First-principles data

| Compound | Symmetry | Case | Functional | Remark | Highest zone-center phonon frequency [cm-1] | experiment |
|---|---|---|---|---|---|---|
| MoLi2NaF6 | No. 148 | +3% uniaxial strain along [0001], other dimensions held | PBEsol | without LO-TO splitting | 514 | - |
| AuPdSrSi2 | No. 119 | +2.4% uniaxial strain along [110], other dimensions held | HSE06 | without LO-TO splitting | 323 | - |
| In2Cu2S3Te | No. 5 | - | PET-MAD-S 1.6+D3(BJ) (machine-learned potential) | without LO-TO splitting | 311 | - |
| Al4RhTi | No. 65 | - | SevenNet-l3i5 (machine-learned potential) | without LO-TO splitting | 373 | - |
| IrNbTaTi | No. 216 | -1.5% biaxial strain in the (001) plane, other dimensions held | PBEsol | without LO-TO splitting | 274 | - |
| Sc4SbTe4 | C2/m | -1% uniaxial strain along [001] | PET-MAD-S 1.6 (machine-learned potential) | without LO-TO splitting | 223 | - |
| Sn2S3Se | Ima2 | - | r2SCAN | without LO-TO splitting | 313 | - |
| Hg4S2SeTe | I-42m | - | LDA | without LO-TO splitting | 264 | - |
| Ni2AlFe3 | No. 156 | - | PET-OMat-S (machine-learned potential) | without LO-TO splitting | 377 | - |
| YCoAl2 | Cmcm | +1.5% uniaxial strain along [100] | HISS | without LO-TO splitting | 349 | - |
| ZnTe | P6422 | +2.4% biaxial strain in the (11-20) plane | BEEF-vdW | without LO-TO splitting | 170 | unstrained ZnTe (F-43m): highest zone-centre phonon = 176.8 cm⁻¹ (inelastic neutron scattering at room temperature) |
| In3Co2Ti3 | No. 189 | on the lattice of Zr3Co2In3 | PBEsol | without LO-TO splitting | 221 | - |
| InAgRh2 | No. 123 | - | PET-OMat-S (machine-learned potential) | without LO-TO splitting | 186 | - |
| Pd8Te | No. 139 | +2% uniaxial strain along [001] | r2SCAN | without LO-TO splitting | 185 | - |
| Ir2HfMg | No. 225 | - | SevenNet-0 (machine-learned potential) | without LO-TO splitting | 251 | - |
| CaGe3S4 | No. 6 | -2.4% biaxial strain in the (010) plane | rVV10 | without LO-TO splitting | 281 | - |
| monoclinic indium digermanate | - | +1.2% shear strain between [100] and [010] | MACE-MPA-0 (machine-learned potential) | without LO-TO splitting | 914 | - |
| CsSnH | Ama2 | - | HSE06 | without LO-TO splitting | 1570 | - |
| thallous telluride | No. 12 | on the lattice of In2Te | r2SCAN | without LO-TO splitting | 113 | - |
| HgMgTe2 | No. 31 | at 1 GPa | PET-MAD-S 1.6 (machine-learned potential) | without LO-TO splitting | 275 | - |
| CdCa4Ba | No. 123 | -3% biaxial strain in the (001) plane | PET-OMAD-S (machine-learned potential) | without LO-TO splitting | 156 | - |
| rocksalt rubidium iodide | No. 225 | - | r2SCAN | without LO-TO splitting | 75 | RbI (Fm-3m): highest zone-centre phonon = 76 cm⁻¹ (film, far-infrared transmission) |
| CdHgS2 | No. 8 | - | PBEsol | without LO-TO splitting | 292 | - |
| Ba3Bi2 | R-3 | - | PET-OMat-S (machine-learned potential) | without LO-TO splitting | 100 | - |